Calculated properties

With DFT-PBE, we obtain for PbSiC$_{2}$ (I$\bar{4}$2d) (lattice fixed to that of SnSiC$_{2}$) a mean distance to the nearest neighbour of 1.965 Å and a mean distance from the Pb site to its 4 nearest neighbours of 2.250 Å.
Calculations on Sc$_{4}$Te$_{2}$Se (R$\bar{3}$m) with DFT-PBEsol yield a density of 5.186 g/cm³, a mean distance to the nearest neighbour of 2.810 Å, a lattice constant a of 3.823 Å, a lattice constant c of 39.00 Å and a mean distance from the Sc site to its first shell of neighbours of 2.832 Å.
With SevenNet-0 (machine-learned potential), we obtain for Ni$_{9}$Pt$_{2}$Fe (Cmmm) (+3% isotropic strain within the (001) plane) a volume of 11.8 Å³/atom.
Calculations on Ti4InAlC2 (P-6m2) (-1.5% biaxial strain in the (0001) plane) with DFT-PBEsol yield a volume of 13.8 Å³/atom.
With HSE06@PBE, we obtain for Al$_{4}$Ga$_{3}$PAs$_{6}$ (Cm) (+2% isotropic strain within the (100) plane) a theoretical band gap of 1.52 eV.
Calculations on TiSiC$_{2}$ (R3m) (lattice fixed to that of GeSiC$_{2}$) with DFT-PBE yield a mean distance to the nearest neighbour of 1.736 Å and a mean distance from the Ti site to its 3 nearest neighbours of 1.978 Å.
Calculations on Ga2AsSb (R3m) (on the lattice of Ga2PSb) with DFT-PBEsol yield a density of states within about 0.2 eV of the Fermi level of 0.025 states/eV per atom.
Calculations on AgSbO$_{2}$ (C2/m) with TPSS yield an electron effective mass of 0.72 m_e.
With PET-MAD-S 1.6 (machine-learned potential), we obtain for CuGe$_{4}$Se$_{2}$Te$_{3}$ (Cm) a volume of 24.6 Å³/atom.
With DFT-PBEsol, we obtain for ordered GaTe$_{0.5}$S$_{0.5}$ (P4/mmm) (under 1 GPa) a volume of 20.9 Å³/atom.
Calculations on HgZnSiS4 (I-4) (on the lattice of HgZnSiSe4) with PW91 yield a theoretical band gap of 1.12 eV.
With revPBE+D3(BJ), we obtain for CdSe (Fm-3m) (started as rocksalt) (remark: doubtful) a density of states within about 0.4 eV of the Fermi level of 0.153 states/eV per atom.
Calculations on Ni$_{2}$ScSi$_{2}$ (I4/mmm) with DFT-PBE yield a volume of 14.0 Å³/atom.
Experiment gives InP (F-43m) a Poisson's ratio of 0.292 (isotropic average of measured elastic constants) and a Knoop hardness of 5.4 GPa. Experiment gives InP (zincblende, F-43m) a longitudinal speed of sound of 5.13 km/s (300 K) and a transverse speed of sound of 3.1 km/s (300 K). Calculations on wurtzite InP with SCAN yield an elastic constant C33 of 140.5 GPa, an elastic constant C44 of 29.09 GPa, a Poisson's ratio (Hill average) of 0.284, a Vickers hardness (empirical estimate) of 5.304 GPa, a longitudinal speed of sound in a polycrystal of 4.946 km/s and a transverse speed of sound in a polycrystal of 2.716 km/s.
With MACE-MPA-0+D3(BJ) (machine-learned potential), we obtain for Ti$_{3}$SrBa$_{2}$O$_{9}$ (P$\bar{3}$m1) a bulk modulus of 181 GPa.
With WC, we obtain for Cu3Ge (Pm-3m) a density of states within about 0.2 eV of the Fermi level of 0.331 states/eV per atom and a mean Fermi velocity of 9.533 10⁵ m/s.
Calculations on Cu2AlGaO4 (P-3m1) (-2% biaxial strain in the (0001) plane) with TPSS yield a volume of 10.3 Å³/atom.
With MACE-MPA-0 (machine-learned potential), we obtain for CuCaOS (Pmmm) a volume of 16.7 Å³/atom.
Calculations on demicheleite-(Br) (BiSBr) (+3.6% strain applied along the [010] axis) with PBE+D3(BJ) yield an electron effective mass of 0.39 m_e.
Calculations on In$_{2}$YN$_{3}$ (Immm) (+1.6% isotropic strain within the (001) plane) with DFT-PBE yield an energy relative to the unstrained cell of 6.584 meV/atom and a mean in-plane stress, positive in tension of 5.114 GPa.
Calculations on a sheet of ordered W$_{0.5}$Mo$_{0.5}$Te$_{2}$ (uniaxial strain of +1% parallel to the shortest primitive vector) with DFT-PBEsol yield a density of states at the Fermi level of 0.172 states/eV per atom, an energy relative to the unstrained cell of 0.753 meV/atom and a uniaxial stress, positive in tension of 0.735 N/m.
With DFT-PBE, we obtain for CoP$_{6}$Te$_{2}$ (P$\bar{6}$2m) a volume of 21.5 Å³/atom.
With DFT-PBEsol, we obtain for Ni$_{3}$CoFe$_{2}$B$_{6}$ (Amm2) a volume of 7.7 Å³/atom.
With DFT-PBE, we obtain for NbZrCN (R3m) a theoretical band gap of 0.00 eV.